First-principles data

We ran DFT-HSE06 on coulsonite (FeV2O4) and found that its cell volume per atom is 10.8 Å^3/atom. In the lab, it shows a volume of 10.79 Å³/atom (diffraction).
When wurtzite CdS is calculated with optB86b-vdW, the cell parameter a is 4.156 Å and the lattice parameter c is 6.769 Å. Experiment gives it a = 4.136, c = 6.714 Å.
We ran revPBE on orthorhombic CaTa2O6 and found that its formation energy is -2.86 eV per atom.
We ran DFT-r2SCAN on B2 IrAl in Pm-3m and found that its E_coh is 6.39 eV per atom.
We ran HSE06+D3 on Ag2 I3 O11 V1 in Pbca and found that its cell parameter a is 7.022 Å, its b lattice parameter is 34.744 Å and its lattice parameter c is 7.783 Å.
When delafossite CoPdO2 in R-3m is calculated with revPBE, the shear modulus (isotropic average) is 82.1 GPa, the E (polycrystalline average) is 215 GPa, the isotropic Poisson's ratio is 0.309, the elastic constant C11 is 286 GPa, the elastic constant C12 is 106 GPa and the elastic constant C13 is 119 GPa.
When zinc blende BeS is calculated with DFT-r2SCAN, the cell parameter a is 4.875 Å. Experimentally, it has a = 4.87 Å (ZnS type).
We ran DFT-PBEsol on K2Hg3Sn2S8 in Aea2 and found that its formation energy is -0.54 eV per atom.
When Y3Fe5O12 garnet is calculated with BEEF-vdW, the magnetic moment is 0.25 μB per atom. When it is measured, the saturation moment per atom is 0.251 μB (garnet).
When C1 Cu1 N1 S1 in Pbca is calculated with DFT-HSE06, the cell volume per atom is 17.0 Å^3/atom. Experimentally, it has a volume of 16.53 Å³/atom (diffraction).
When cubic La2O3 is calculated with DFT-r2SCAN, the formation energy is -3.65 eV per atom. In experiments on La2O3 (hexagonal, P-3m1), the formation enthalpy is -428.7 kcal/mol (298.15 K).
We ran r²SCAN0 on calcite-type CdCO3 and found that its formation energy is -1.54 eV per atom. In experiments on it, the formation enthalpy is -750.6 kJ/mol (otavite, 298 K).
When C2 Co1 Lu1 in Amm2 is calculated with BLYP, the cell parameter a is 3.523 Å, the b lattice parameter is 4.506 Å and the lattice parameter c is 6.034 Å. As measured, it has a = 3.423, b = 4.489, c = 5.992 Å (orthorhombic CeNiC2-type, 298 K, Amm2 setting, single crystal XRD, on the paper's own axes).
We ran PET-OMATPES (a learned potential that was trained on r²SCAN), at its own relaxed structure and not DFT's on β-KBH4 and found that its cell volume per atom is 11.9 Å^3/atom. As measured, it has a volume of 12.01 Å³/atom (diffraction).
We ran PBE0 on rock salt EuSe and found that its B0 is 44 GPa. In the lab, it shows a bulk modulus of 48 GPa (cubic).
When CaCl2-type CaBr2 is calculated with HSEsol, the cell volume per atom is 32.2 Å^3/atom. In the lab, it shows a volume of 32.74 Å³/atom (diffraction).
When La3 S4 in I-43d is calculated with r²SCAN+D4, the elastic constant C33 is 119 GPa, the elastic constant C44 is 30.8 GPa and the elastic constant C66 is 30.8 GPa.
When marcasite-type OsP2 is calculated with MS2, the formation energy is -0.46 eV per atom. Measurements on it find a formation enthalpy of -31.5 kcal/mol (298 K).
We ran RPBE on I1 Sb1 Se1 in Pnma (remark: it relaxed far from the starting structure; without LO-TO splitting) and found that its top zone-centre optical mode is 227 cm^-1. Experiment gives I1 Sb1 Se1 (Pnma) a highest zone-centre phonon of 207 cm⁻¹ (film, Raman).
When K4 Si23 in Pm-3n is calculated with r²SCANh, the cell parameter a is 10.278 Å. In the lab, it shows a = 10.3 Å (single crystal).
We ran PBE0 on Cs1 Gd1 Hg1 Se3 in Cmcm (after r2SCAN+rVV10 structural relaxation) and found that its calculated lowest direct bandgap is 3.00 eV. Measurements on it find a band gap of 2.54 eV (orthorhombic, single crystal, (010) face).
We ran DFT-r2SCAN on K4Nb2S11 in Pca21 and found that its E_coh is 3.93 eV per atom.
When α-Mg3Bi2 is calculated with DFT (LDA), the formation energy is -0.27 eV per atom. Experimentally, Mg3Bi2 (P-3m1) has a formation enthalpy of -36.5 kcal/mol.
We ran r²SCAN0 on F1 K1 in Fm-3m and found that its ε∞ is 1.87. Experimentally, it has an electronic permittivity of 1.84 (rocksalt, long-wavelength electronic).